Simulation summary

tetragonal barium platinum boride BaPt$_{3}$B (space group P4mm); WC; computed band-gap energy 0.00 eV
trigonal Ti$_{5}$SSe$_{5}$Te$_{4}$ (space group P3m1), using the Hf$_{5}$SSe$_{5}$Te$_{4}$ cell parameters; HSE06+D3(BJ); computed band-gap energy 0.00 eV
cubic tin ditelluride (space group Pa$\bar{3}$); DFT (LDA) (remark: doubtful); mean density of states in a window of roughly ±0.4 eV centred on E$_{F}$ 0.544 states/eV per atom
Ag2CuPTe4 (space group I-4); DFT (PBEsol); E$_{form}$ 0.05 eV/atom
ZrTi2MoZn2 (space group Cmmm), -3% uniaxial strain along [001]; r2SCAN+SOC; volume 16.5 A^3/atom
cubic iron iridium germanide FeIr$_{2}$Ge (space group Fm$\bar{3}$m); DFT (LDA); E$_{form}$ 0.03 eV/atom
triclinic zirconium molybdenum tungsten oxide Zr$_{2}$Mo$_{3}$WO$_{16}$ (space group P1); HSEsol; computed direct gap E$_{g}$,dir 4.419 eV
tetragonal gallium aluminum arsenide Ga$_{3}$Al$_{2}$As$_{5}$ (space group I$\bar{4}$m2), (001) plane strained biaxially by +1%; DFT (r2SCAN); lattice parameter a 4.054 Å; lattice constant c 28.04 Å; ρ 4.595 g/cm³; mean NN distance 2.463 Å; distance from gallium to the closest atom in its first coordination shell 2.464 Å; largest Ga–ligand distance in the first coordination shell 2.468 Å
cubic magnesium ferrite (space group Fd$\bar{3}$m); PET-OMat-S (machine-learned potential) (remark: not the ground state); B$_{0}$ 155 GPa; vs measured: bulk modulus 170.5 GPa (spinel, 300 K, powder XRD equation of state)
InBiSe2 (space group R3m), +1.5% uniaxial strain along [1-100]; rVV10; volume 30.8 A^3/atom
Ru3Ir4 (space group I4/mmm), on the lattice of Ni3Ir4; PBEsol+DMFT; computed band-gap energy 0.00 eV
triclinic C$_{10}$H$_{12}$As$_{2}$O$_{4}$ (space group P$\bar{1}$); HSE06+D3; computed band-gap energy 5.01 eV
Ti5MoRh4 (space group P4/mmm); DFT (r2SCAN); E$_{form}$ -0.71 eV/atom
tetragonal Ta$_{4}$Os$_{2}$NiPdSn$_{4}$ (space group I$\bar{4}$), (001) plane strained biaxially by -1.5%; hybrid DFT (HSE06) (remark: doubtful); directionally averaged hole effective mass (harmonic mean) 4.710 m0
SrIr2P2 (space group I4/mmm), +3% uniaxial strain along [110]; PET-MAD-S 1.6 (machine-learned potential); strain energy per atom 10.44 meV per atom; stress along the uniaxial loading direction (positive for tension) 5.373 GPa
hexagonal zinc lead titanium nitride ZnPbTi$_{4}$N$_{2}$ (space group P$\bar{6}$m2); DFT (r2SCAN); mean density of states in a window of roughly ±0.2 eV centred on E$_{F}$ 0.571 states/eV per atom
TiAl3-type InPd$_{3}$; DFT (r2SCAN); mean density of states in a window of roughly ±0.2 eV centred on E$_{F}$ 0.368 states/eV per atom; ⟨v$_{F}$⟩ 7.134 10⁵ m/s
tetragonal tin(IV) selenide (space group I4/mcm); r2SCAN+rVV10; lattice parameter a 6.380 Å; lattice constant c 7.504 Å; ρ 6.016 g/cm³; mean NN distance 2.627 Å; smallest separation between any tin atom and another atom 3.122 Å; vs measured: SnSe2 (trigonal, P-3m1): density 6.01 g/cm³
tetragonal cesium manganese fluoride Cs$_{2}$MnF$_{5}$ (space group P4/mmm), (001) plane strained biaxially by +1.5%; PET-OMat-S (machine-learned potential) (remark: not the ground state); volume 23.5 A^3/atom
Cr2ZrTi2CP4 (space group Imm2); MS-PBEl; mean density of states in a window of roughly ±0.2 eV centred on E$_{F}$ 0.470 states/eV per atom; spin polarization near the Fermi level 24.64 %; maximum site-projected spin moment 2.931 μB
cubic GdAu$_{2}$Mg intermetallic (space group Fm$\bar{3}$m), using the GdAu$_{2}$Li cell parameters; TASK; mean density of states in a window of roughly ±0.2 eV centred on E$_{F}$ 0.495 states/eV per atom; ⟨v$_{F}$⟩ 8.048 10⁵ m/s; spin polarization near the Fermi level -1.98 %; maximum site-projected spin moment 6.837 μB
orthorhombic scandium copper hafnium nitride ScCuHf$_{2}$N$_{4}$ (space group Cmcm); PET-OMat-S (machine-learned potential) (remark: without LO-TO splitting); highest Γ-point phonon frequency 741 cm⁻¹
orthorhombic Sr$_{2}$HgAsSb (space group Cmc2$_{1}$), (001) plane strained biaxially by +1%; evGW0@r2SCAN; computed direct gap E$_{g}$,dir 0.318 eV
orthorhombic Pt$_{2}$NiZn intermetallic (space group Pmmm), ferromagnetic; DFT (r2SCAN); total magnetic moment per atom 0.32 μ_B/atom